According to HSE06 hybrid DFT, Hg3Zn3Se4Te2 in Cm has a theoretical Eg^dir of 0.786 eV. At the TASK level, Cs2NaLaF6 in I4/m, tetragonal shows a theoretical Eg^dir of 8.668 eV. At the TPSS level, IrAuS4 in P2/m (+0.75% biaxial strain in the (001) plane) shows a theoretical Eg^dir of 0.940 eV. At the LAK level, ordered Sr0.5Ca0.5PdO3 in Amm2, orthorhombic (-2.4% uniaxial strain along [010]) shows a theoretical Eg^dir of 1.052 eV. At the evGW0@r2SCAN level, ordered Mg0.25Zn0.75Se0.125S0.125Te0.75 in Cm, monoclinic (on the lattice of Cd2Zn6SeSTe6) shows a theoretical Eg^dir of 2.507 eV. In the lab, unstrained ZnS (β, F-43m) shows a band gap of 3.54 eV (300 K). According to GW (G0W0@r2SCAN), ZnS in P3m1 (+1% biaxial strain in the (10-10) plane) has a theoretical Eg^dir of 3.490 eV. According to HSE06 hybrid DFT, Ga2Al2B3As7 in R3m (+3% biaxial strain in the (0001) plane) has a theoretical Eg^dir of 0.765 eV, a strain energy of 19.77 meV per atom and an avg. in-plane stress (+ = tension) of 5.415 GPa. At the r2SCANh level, NaTaI6 in C2/m, monoclinic (-1% biaxial strain in the (010) plane) shows a theoretical Eg^dir of 1.861 eV. At the HSE06+D3(BJ) level, ordered Sr0.5Ca0.5Bi2O4 in Cm, monoclinic shows a theoretical Eg^dir of 3.837 eV and a median optical excitation energy of 7.423 eV. Experiment gives Xe (Fm-3m) a band gap of 9.28 eV (experimental value quoted from Haensel et al.). According to rVV10, fcc Xe in Fm-3m has a theoretical Eg^dir of 5.732 eV. According to HSE06+D3, GeCl4 in I-42m (at 6 GPa) has a theoretical Eg^dir of 5.432 eV. According to DSH+SOC, Zr3Pt2NiGe3 in P3m1, trigonal (-0.5% biaxial strain in the (11-20) plane) has a theoretical Eg^dir of 1.596 eV. At the M06-HF level, CaSn2Se3 in Immm, orthorhombic shows a theoretical Eg^dir of 4.827 eV. According to HSE06 hybrid DFT, RhPS in Pmn21, orthorhombic has a theoretical Eg^dir of 1.780 eV. According to HSE06 hybrid DFT, Sr3Sb2P in P-62m, hexagonal (on the lattice of Ba3Sb2P) has a theoretical Eg^dir of 1.216 eV. According to HISS, C8H10N2 in P21/c, monoclinic (at 2 GPa) has a theoretical Eg^dir of 8.092 eV and a harmonic average of the effective mass of holes over crystal directions of 1.339 m0. According to DD-PBE0, C10H10F6IN2P in C2/m, monoclinic has a theoretical Eg^dir of 6.627 eV. At the mBJ level, FeAsP in P2/m, monoclinic (on the lattice of RuAsP) shows a theoretical Eg^dir of 0.811 eV. According to DD-PBE0, SrCaNI in R3m, rhombohedral has a theoretical Eg^dir of 3.357 eV. At the GW (G0W0@PBE) level, AuScO2 in R-3m, rhombohedral shows a theoretical Eg^dir of 3.061 eV. According to PBEsol+D3, C3HClO3 in P21/c has a theoretical Eg^dir of 4.593 eV. According to DFT (PBEsol), In2HfSiO7 in Cm (+1.6% uniaxial strain along [001], other dimensions held) has a theoretical Eg^dir of 2.714 eV. According to MS2, Bi4SiSe8 in F-43m, cubic has a theoretical Eg^dir of 1.594 eV. At the HSE06+D3 level, SO2 in Aea2, orthorhombic (+1.6% uniaxial strain along [100], other dimensions held) shows a theoretical Eg^dir of 5.191 eV and a median optical excitation energy of 11.71 eV.